DFT results

formula  symmetry  case  theory  remark  result  measured
SnGe7Si4  P3m1  neutral missing Si atom (V_{Si}) (site 4 of 4), pure-element reservoirs, 36-atom supercell  GGA-PBEsol  -  ΔEf 2.22 eV  -
L12 PbPt3  -  neutral O in an interstitial position (O_{i}), Pb-rich case, periodic cell with 32 atoms  MACE-MPA-0 (machine-learned potential)  -  ΔEf 0.52 eV  -
K2BrI  P4/mmm  Te substitutional on I (Te_{I}), substituted fraction x = 1/8  GGA-PBE  -  total magnetization of the cell 1 μB; maximum site-projected spin moment 0.356 μB  -
B2 MgLa  Pm-3m  -  r2SCAN meta-GGA  -  electronic DOS in a window of about ±0.2 eV centered on the Fermi energy 1.018 states/eV per atom; mean carrier speed at the Fermi energy 3.597 10⁵ m/s  -
SbAsO4  -  Cl substitutional on O (Cl_{O}) (site 3 of 3) in a sheet, substituted fraction x = 1/16  PBEsol+D3  doubtful  conduction band minimum below the vacuum level 4.77 eV  -
RbCd4As3  R-3m  Si substituting for As (8-fold site), 1 in 12  r2SCAN meta-GGA  doubtful  electronic DOS in a window of about ±0.4 eV centered on the Fermi energy 0.137 states/eV per atom  -
HfTi2N3  P2/m  C substituting for N (site 2 of 4), 16.7% C  GGA-PBEsol  -  electronic DOS in a window of about ±0.4 eV centered on the Fermi energy 0.390 states/eV per atom  -
Ga2Al2BiAs3  Fmm2  -  r2SCAN meta-GGA  doubtful: it includes the strain energy of another functional's geometry  formation enthalpy -0.37 eV/atom  -
Ga6P5N  P31m  -  WC  doubtful: it includes the strain energy of another functional's geometry  alloy formation enthalpy from the P3m1 parent compounds GaP and GaN 62.71 meV per atom  -
rutile VO2  P42/mnm  (100) surface, 9.1 Å film  RPBE  -  work function 5.51 eV  VO2 (P21/c): work function 4.81 eV
B1 magnesium monoxide  -  neutral missing O atom (V_{O}), 32-atom simulation cell  AM05  -  calculated widest gap in the density of states around EF 3.129 eV; calculated gap between the highest occupied and lowest unoccupied levels 3.129 eV  undoped MgO (Fm-3m): band gap 7.83 eV
BiYSbO4Br  I4/mmm  -  r2SCAN meta-GGA  -  directional harmonic mean hole mass ⟨1/mh*⟩⁻¹ 1.118 m_e; alloy formation enthalpy from the P4/mmm parent compounds YBi2O4Br and YSb2O4Br -19.30 meV per atom  -
ZnCoRuGe (110) surface  F-43m  8.2 Å thick film  GGA-PBE  -  electronic DOS in a window of about ±0.2 eV centered on the Fermi energy 0.910 states/eV per atom  -
CaV2O6  C2/m  -  GGA-PBE  -  formation enthalpy -2.64 eV/atom  formation enthalpy -2329 kJ/mol (298 K, Kubaschewski's thermochemical tables)
PtZrGe2 (100) surface  Pmn21  6.2 Å thick film  r2SCAN meta-GGA  doubtful: it includes the strain energy of another functional's geometry  surface energy σ 1.30 J/m²  -
anti-ThCr2Si2-type BiLa2O2  -  neutral missing Bi atom (V_{Bi}), pure-element reservoirs, 25-atom supercell  LAK  doubtful: it includes the strain energy of another functional's geometry  ΔEf 1.16 eV  -
TaTiGe2Si2 (100) surface  C2  8.6 Å thick film  optB86b-vdW  -  electronic DOS in a window of about ±0.2 eV centered on the Fermi energy 0.567 states/eV per atom  -
Mo2W2TaN5  P-6m2  C substitutional on N (C_{N}) (next to 6 W), 20% C doping  GGA-PBEsol  -  electronic DOS in a window of about ±0.4 eV centered on the Fermi energy 0.433 states/eV per atom  -
trimagnesium diphosphide  P-3m1  neutral missing Mg atom (V_{Mg}) (6-fold site), 30-atom simulation cell  r2SCAN meta-GGA  -  average displacement of first-nearest-neighbor atoms away from the defect site 0.130 angstrom; largest host-atom relaxation distance 0.222 angstrom  -
PtSnS2Se2  P3m1  -  PBE+D3(BJ)  -  lattice constant a 3.694 angstrom; c lattice constant 11.11 angstrom  -
chalcopyrite AISe  -  -  HSEsol  -  calculated band gap 0.80 eV  band gap 1.2 eV (chalcopyrite, direct)
B2 NiAl  Pm-3m  (110) surface, 6.1 Å film  GGA-PBE  -  electronic DOS in a window of about ±0.2 eV centered on the Fermi energy 0.538 states/eV per atom  -
InSiGeNbO8  I-4m2  -  DFT-LDA  doubtful: it includes the strain energy of another functional's geometry  formation enthalpy -2.48 eV/atom  -
Si3C  Pmn21  -  PET-OMat-S (machine-learned potential)  -  cell volume per atom 14.9 A^3/atom  -
Ga2SiO5  Pnma  neutral Ga vacancy (6-fold site), 32-atom cell, from the pure elements  GGA-PBE  -  ΔEf 9.78 eV  -
WCa2N2 (010) surface  C2/m  7.8 Å thick film  RPBE  -  electronic DOS in a window of about ±0.2 eV centered on the Fermi energy 0.400 states/eV per atom  -
AlSb2BiTe5  P3m1  neutral antisite Sb on the Te sublattice (Sb_{Te}) (site 4 of 5), pure-element reservoirs, 36-atom supercell  rev-vdW-DF2  -  ΔEf 0.22 eV  -
lithium metagallate (100) surface  Pna21  8.1 Å thick film  DFT-LDA  doubtful: it includes the strain energy of another functional's geometry  surface energy σ 1.74 J/m²  -
NiCoSi4  P4/mmm  neutral missing Ni atom (V_{Ni}), pure-element reservoirs, 24-atom supercell  GGA-PBEsol  -  ΔEf 2.73 eV  -
Ga3InN4 (010) surface  Cm  8.2 Å thick film  GGA-PBEsol  -  conduction band minimum below the vacuum level 4.50 eV  -
InAlGaP3 (11-20) surface  P3m1  7.9 Å thick film  PBEsol+D3(BJ)  -  calculated band gap 1.27 eV  -
HAlO2  Pa-3  N substitutional on O (N_{O}), substituted fraction x = 1/16  r2SCAN meta-GGA  -  lattice constant a 4.785 angstrom; average distance from the dopant atom to the nearest neighboring atom 1.406 angstrom; change in cell volume per atom 1.873 %  -